orthorhombic Na3Mg4Sn4 [Immm], face: (0 0 1) / r2SCAN+rVV10 (remark: with most of the surface rearranged) / area-weighted mean surface energy from the Wulff construction 0.59 J/m² / Wulff area fraction of the main facet family 30 % / flatness of the equilibrium crystal shape 1.024 / crystal elongation from the Wulff construction 1.01 / Wadell sphericity of the Wulff polyhedron 0.94 / nanoparticle formation energy (size 5 nm) -0.100 eV per atom
trigonal Mg2In2S5 [P-3m1] / rev-vdW-DF2 / heat of formation -1.01 eV per atom
Sr2Ga2O5 [Ima2] / r2SCAN+rVV10 / mass density 5.55 g/cm³ / decomposition energy (negative if stable) 14 meV per atom / atomization energy per atom 5.32 eV per atom
orthorhombic MgSiO3 [Pbca], O-site N (NO) / r2SCAN, against HSE06's band edges / donor ionization energy ΔE_D from the conduction band edge 6.00 eV / depth of the deepest nitrogen defect level 2.83 eV / acceptor ionization energy ΔE_A from the valence band edge 2.83 eV
tetragonal ScRhZn [I4mm] / r²SCAN / K_0 128 GPa
tetragonal Ag2MgSnTe4 [I-4] / HSE / calculated minimum vertical gap between the valence and conduction bands 1.06 eV
AcAl12 [I4/mmm], (110) surface / r²SCAN / surface energy σ 1.03 J/m²
TaNb3Te8 [P-6m2] / r2SCAN+rVV10 (remark: the magnetic order is undecided) / largest atom-resolved magnetic moment 0.60 Bohr magnetons / saturation magnetic polarisation J_s 0.06 T / magnitude of the spin polarization at the Fermi level 18 % / energy of the lowest non-ferromagnetic order relative to the ferromagnetic state 0.0 meV per magnetic atom
BaAl4O7 [Pnma] / HSE / calculated minimum vertical gap between the valence and conduction bands 6.13 eV / calculated E_g^SOC 6.03 eV
full-Heusler LiPd2Ge, (111) surface plane / r²SCAN / work function φ 3.02 eV
trigonal Y3N2 [P-3m1] / r2SCAN+D4 / mass density 5.35 g/cm³ / decomposition energy (negative if stable) 37 meV per atom / N(E_F) 0.30 per eV per atom
orthorhombic MgCd2Se3 [Cmc21] / r2SCAN+rVV10 / heat of formation -0.97 eV per atom
tetragonal Ag2MgSnS4 [I-42m], no spin / r²SCAN / calculated minimum vertical gap between the valence and conduction bands 0.97 eV
trigonal LaGeSbO6 [P312] / r2SCAN+rVV10 / K_0 157 GPa
beta′-Mg9Si5, (11-23) surface plane / RPBE / C adsorption energy (RPBE) 2.13 eV
Ag2GaBO4 [I-4] / HSE / calculated band gap 2.07 eV
hexagonal BiAlO2 [P63/mmc] / r²SCAN / K_0 152 GPa
hexagonal AcIr3Ga2 [P6/mmm] / r²SCAN / average volume per atom 18.1 Å³/atom
rhombohedral Sr8Ca18HgO27 [R-3m], (01-12) surface plane / r²SCAN / VBM depth below vacuum 4.02 eV
Rb2CaCl4 [I4/mmm] / TDDFT on the F centre (PBE0, in an embedded cluster) / TDDFT mean energy of the F-centre absorption band 2.28 eV / TD-DFT energy of the lowest component of the F-centre absorption band 2.159 eV / F-band splitting from TDDFT 0.36 eV
hexagonal Ti2Fe3Ir [P63/mmc] / r²SCAN / shear modulus G 76 GPa / E 196 GPa
hexagonal ZnTe [P63mc] / HSE / calculated minimum vertical gap between the valence and conduction bands 2.33 eV [expt.: ZnTe (P63mc): band gap = 2.3 eV (nanostructure, micro-photoluminescence of single nanowires at room temperature)]
cubic ZrCu2Zn [Fm-3m], (110) surface plane / r²SCAN / work function φ 3.99 eV
orthorhombic CuNi3O4 [Cmmm] / r2SCAN+U+rVV10 / calculated minimum vertical gap between the valence and conduction bands 0.88 eV
HfCoIn [Cmcm] / r²SCAN / largest atom-resolved magnetic moment 0.91 Bohr magnetons / saturation magnetic polarisation J_s 0.00 T / magnitude of the spin polarization at the Fermi level 0.00 % / energy of the lowest non-ferromagnetic order relative to the ferromagnetic state -26 meV per magnetic atom
Na2BaSi4 [Ima2] / HSE / net magnetic moment μ 0.00 μB per atom
Ag2CdSiTeSe3 [Cm], (001) surface / r2SCAN+rVV10 (remark: may be polar) / surface energy σ 0.88 J/m²
LuTa3O9 [P21/m] / HSEsol / calculated band gap 4.09 eV
rhombohedral Nd2Fe4Rh13 [R3m] / r²SCAN / K_0 186 GPa
orthorhombic KTaB2O6 [Pmn21] / r²SCAN / heat of formation -2.77 eV per atom
rhombohedral Mn4Co3 [R-3], (11-20) surface plane / r²SCAN (remark: on (11−20), O next to Mn, H to Co and Mn) / energy barrier for H2O dissociation from the molecularly adsorbed state (r²SCAN) 0.48 eV / energy of the H2O dissociation transition state with the r2SCAN functional -0.357 eV
Ba5BiIr4O18 [P1] / r²SCAN / K_0 34 GPa